Calculated properties

Calculations on W3Ru3Cd in Cm, #8 with r2SCAN meta-GGA yield a net spin moment of 0.00 Bohr magnetons per atom. With r2SCAN+rVV10, we obtain for the (001) V2Se surface in P4/nmm, #129 a surface energy per unit area of 0.26 J/m2. With r2SCAN+rVV10, we obtain for ZnCr2ZrSe6 in Imma, #74 a mean atomic volume of 22.2 Å^3/atom. Calculations on cobalt(II) arsenate in R-3m, #166 with r2SCAN+U yield a relative mass loss Δm/m0 for the first O2 release step of 4.7 %. Calculations on Cm2Zr2O7 in Fd-3m, #227 with r2SCAN meta-GGA yield a maximal altermagnetic spin-splitting energy of 0.31 eV, an average altermagnetic spin splitting of 0.067 eV and an E(lowest non-altermagnetic order) − E(lowest altermagnetic order) of -0.2 meV per magnetic atom. Calculations on YGaTeO6 in P21 with r2SCAN meta-GGA yield a formation energy per atom of -2.13 eV/atom. With r2SCAN+rVV10, we obtain for Sn2NbTe6 in P63/mmc, #194 a ρ of 6.53 g cm⁻³, a formation energy ΔEcp relative to the most competing phases of 113 meV/atom, a cohesive energy of 3.42 eV/atom and a density of states at the Fermi level of 0.46 per eV per atom. Calculations on copper monosulfide in R-3m, #166 with r2SCAN+rVV10 yield a ρ of 4.79 g cm⁻³, a cohesive energy of 3.89 eV/atom and a density of states at the Fermi level of 0.565 per eV per atom. Experimentally, CuS (P63/mmc) has a density of 4.6 g/cm³ (288 to 298 K) and a cohesive energy of 670.2 kJ/mol, or 3.473 eV per atom (standard enthalpy of atomisation at 298 K). Calculations on HfTaMoSe6 in P312, #149 with r2SCAN+rVV10 yield a ρ of 7.38 g cm⁻³, a formation energy ΔEcp relative to the most competing phases of 27 meV/atom, a cohesive energy of 5.19 eV/atom and a density of states at the Fermi level of 0.16 per eV per atom. With r2SCAN+U+rVV10, we obtain for CuFe2Cl6 in Cc, #9 a modulus of elasticity in shear of 7 GPa and a Young's modulus E of 18 GPa. With r2SCAN meta-GGA, we obtain for KMnTe2 in I-4m2 a net spin moment of 1.00 Bohr magnetons per atom. Calculations on BaCo3N2 in P-3m1, #164 with GGA-PBEsol yield a modulus of elasticity in shear of 35 GPa and a Young's modulus E of 89 GPa. Calculations on CoTa2O7 in P-1, #2 with r2SCAN+U+rVV10 yield a max. atomic moment of 0.30 μ_B and a Js of 0.00 T. Calculations on Ti6CN3 in P21/m with r2SCAN meta-GGA yield a ρ of 5.09 g cm⁻³, a formation energy ΔEcp relative to the most competing phases of 108 meV/atom, a cohesive energy of 6.40 eV/atom and a density of states at the Fermi level of 0.40 per eV per atom. With GGA-PBEsol, we obtain for YCr6Sn2Ge4 in P6/mmm a mean atomic volume of 14.9 Å^3/atom. With r2SCAN+U, we obtain for lithium nickel oxide in C2/m, #12 a mean atomic volume of 8.4 Å^3/atom. Calculations on SrAu5Al2As in Pmma, #51 with GGA-PBEsol yield a formation energy per atom of -0.49 eV/atom. Calculations on FeRe2N3 in P4/mmm, #123 (spin-paired calculation) with r2SCAN meta-GGA yield a bulk modulus B0 of 365 GPa. Calculations on VTe2 in C2/m with r2SCAN+rVV10 (remark: the magnetic order is undecided) yield a max. atomic moment of 1.55 μ_B, a Js of 0.20 T, an absolute value of the spin polarization at EF of 57 % and an energetic preference for ferromagnetism over the lowest-lying alternative ordering of 2.3 meV per magnetic atom. With r2SCAN meta-GGA, we obtain for Ta2Zn4N in P63/mmc, #194 a net spin moment of 0.00 Bohr magnetons per atom. With r2SCAN+U, we obtain for CuFeRh2O5 in Cmc21, #36 a bulk modulus B0 of 153 GPa. With r2SCAN meta-GGA, we obtain for YPt7Al4 in I4/mmm, #139 (substrate: InP(001)) a strain ε at the optimal simple lattice match with InP(001) of 1.1 %, an in-plane strain for the best match to the InP(001) substrate without symmetry breaking of 1.1 %, an epitaxial strain on InP(001) (best simple symmetry-preserving lattice match) of 1.1 % and a minimal coincident interface area (MCIA) with InP(001) at 2% tolerance of 17 Å². Calculations on K4MgTi4Te9 in P3m1, #156 with r2SCAN meta-GGA yield a mean atomic volume of 31.4 Å^3/atom. Calculations on BaW4O12 in Im-3m, #229 with r2SCAN, harmonic yield a lowest zone-center optical phonon frequency from r2SCAN (imaginary modes shown as negative) of 25 1/cm, a r2SCAN maximum zone-center phonon frequency without the nonanalytic correction of 874 1/cm, a lowest wavenumber of the cell-doubling phonons calculated with r2SCAN (negative if imaginary) of 39 1/cm, a most negative vibrational frequency with the r2SCAN meta-GGA (0 if all frequencies are real) of 0 1/cm, an ω_max (r2SCAN) of 948 1/cm and a r²SCAN mean phonon frequency of 372 1/cm. Calculations on NiSnTe3 in P-1, #2 with r2SCAN+rVV10 yield a net spin moment of 0.00 Bohr magnetons per atom. With r2SCAN meta-GGA, we obtain for Ti2GaN MAX phase a mean atomic volume of 12.9 Å^3/atom. Calculations on Ni3Ga2Sb4 in P21/c, #14 with r2SCAN+rVV10 yield a mean atomic volume of 18.5 Å^3/atom. With r2SCAN+rVV10, we obtain for titanium monotelluride in Pnma, #62 a mean atomic volume of 21.9 Å^3/atom. In the lab, TiTe (P63/mmc) shows a volume of 20.34 Å³/atom (diffraction). Calculations on K2Li10Ca7B48F12 in P4/mmm, #123 (spin-paired calculation) with r2SCAN+rVV10 yield a modulus of elasticity in shear of 60 GPa and a Young's modulus E of 151 GPa. Calculations on cadmium tin arsenide in Pna21, #33 with r2SCAN+rVV10 yield a formation energy per atom of -0.17 eV/atom. In the lab, CdSnAs2 (I-42d) shows a formation enthalpy of -60.7 kJ/mol. Calculations on WCoPt2 in I4/mmm with revTPSS yield a net spin moment of 0.00 Bohr magnetons per atom. With r2SCAN+rVV10, we obtain for CuPtS2 in P-3m1, #164 (spin-paired calculation) a mean atomic volume of 15.9 Å^3/atom.